* strontium gallate (Cc, no. 9): MACE-MPA-0 (machine-learned potential) (remark: without LO-TO splitting) highest phonon wavenumber at q = 0 (without LO–TO splitting) 721 1/cm
* YPtAl (P-62m), on the lattice of YPtIn: LAK DOS near EF (about ±0.2 eV) 0.693 states/eV per atom
* yttrium pyrogermanate (C2/m, no. 12): DFT-PBEsol V/N 14 Å^3/atom; vs measured: Y2Ge2O7 (P41212): volume 13.02 Å³/atom (diffraction)
* ilmenite (TiFeO₃), biaxially strained by +1.2% in the (0001) plane: DFT (LDA) DOS near EF (about ±0.2 eV) 0.362 states/eV per atom, spin polarisation near the Fermi level -100 %, largest on-site spin moment 3.666 Bohr magnetons, E(ε) − E(0) 3.386 meV atom⁻¹, half-trace of the in-plane stress tensor (compression negative) 4.597 GPa; vs measured: unstrained TiFeO3 (R-3): ordered moment 4 μB (for Fe, approximate, neutron diffraction)